Computed values

GGA-PBEsol predicts that intermetallic ZrIr3 in P63/mmc, No. 194 has a volume of 15.3 Å³/atom. Measurements on ZrIr3 (Pm-3m) find a volume of 15.33 Å³/atom (diffraction).
PBE+D3(BJ) gives rock-salt magnesium sulfide (+2% biaxial strain parallel to (001)) a volume of 18.1 Å³/atom. Experiment gives unstrained MgS (Fm-3m) a volume of 17.61 Å³/atom (diffraction).
PET-OMAD-S (machine-learned potential) gives CsBr2F in P4/mmm, No. 123 (+3% biaxial strain parallel to (001)) a volume of 34.2 Å³/atom.
r²SCAN predicts that tetragonal diplatinum silicide has a volume of 15.4 Å³/atom. Experiment gives it a volume of 15.49 Å³/atom (diffraction).
GFN1-xTB (tight binding) predicts that alpha-tin ([111] axis strained uniaxially by +1%) has a volume of 34.6 Å³/atom. In the lab, unstrained Sn (Fd-3m) shows a volume of 34.19 Å³/atom (diffraction).
GGA-PBE predicts that YRh2 in Fd-3m has a volume of 18.0 Å³/atom. As measured, it has a volume of 17.49 Å³/atom (diffraction).
GGA-PBE gives WTaC (tungsten tantalum carbide) in R3m, No. 160 a volume of 13.3 Å³/atom.
GGA-PBEsol predicts that rock-salt strontium selenide in Fm-3m, No. 225 (6 GPa) has a volume of 26.9 Å³/atom. In the lab, SrSe (Fm-3m) at ambient pressure shows a volume of 30.23 Å³/atom (diffraction).
DFT-LDA predicts that Ca3PCl3 in Pm-3m (-1.5% biaxial strain in the (001) plane) has a volume of 24.0 Å³/atom. As measured, unstrained Ca3PCl3 (Pm-3m) has a volume of 26.22 Å³/atom (diffraction).
GGA-PBEsol gives antifluorite Mg2Ge in Fm-3m a volume of 21.4 Å³/atom.
non-SCC DFTB (tight binding) predicts that stishovite (SiO2) in P42/mnm (at 7.5 GPa) has a volume of 7.4 Å³/atom. In experiments on SiO2 (P42/mnm) at ambient pressure, the volume is 7.75 Å³/atom (diffraction).
PET-MAD-S 1.6 (machine-learned potential) gives TaMo2CN2 in P3m1, No. 156 a volume of 10.5 Å³/atom.
PET-OMAD-S (machine-learned potential) predicts that CaPb3Te4 (calcium lead telluride) in Pm-3m, No. 221 has a volume of 33.0 Å³/atom.
PET-OMat-S (machine-learned potential) predicts that NbTa2CN2 in P-6m2 has a volume of 11.2 Å³/atom.
MEAM (force field) gives bcc lithium (+0.8% biaxial strain parallel to (001)) a volume of 22.2 Å³/atom. Experimentally, unstrained Li (Im-3m) has a volume of 21.63 Å³/atom (293 K, diffraction).
PBE+D3(BJ) predicts that ordered ZnS0.5Te0.5 in R3m, No. 160 (+0.75% biaxial strain parallel to (0001)) has a volume of 23.8 Å³/atom.
GGA-PBEsol predicts that CdMgS2 in R3m has a volume of 23.6 Å³/atom.
GGA-PBEsol predicts that K4BeP2 (potassium beryllium phosphide) in R-3m, No. 166 has a volume of 31.3 Å³/atom. When it is measured, the volume is 32.36 Å³/atom (diffraction).
DFT-LDA gives body-centered cubic potassium (3 GPa) a volume of 44.3 Å³/atom. Experiment gives K (Im-3m) at ambient pressure a volume of 72.23 Å³/atom (78 K, diffraction).
WC gives zinc-blende boron phosphide in F-43m, No. 216 (+3% biaxial strain parallel to (001)) a volume of 12.4 Å³/atom. In the lab, unstrained BP (F-43m) shows a volume of 11.77 Å³/atom (diffraction).
vdW-DF2 predicts that HfTaSi (hafnium tantalum silicide) in Ima2, No. 46 has a volume of 18.1 Å³/atom.
DFT-LDA gives gallium antimonide (1 GPa) a volume of 27.6 Å³/atom.
GGA-PBE predicts that rock-salt scandium antimonide has a volume of 25.4 Å³/atom. When it is measured, the volume is 24.87 Å³/atom (diffraction).
PET-OMAD-S (machine-learned potential) predicts that Cd3Se2Te in P-3m1, No. 164 has a volume of 23.8 Å³/atom.